1. arsenic tritelluride in #12: PBE+D3(BJ) lattice constant a 14.08 Å, lattice constant b 4.034 Å, lattice constant c 9.726 Å, density 6.444 g/cm³, mean distance to the nearest neighbour 2.746 Å, β of the conventional cell 96.23 °; vs measured: a = 14.342, b = 4.016, c = 9.89 Å (300 K, powder X-ray diffraction, on the paper's own axes), density 6 g/cm³ (300 K)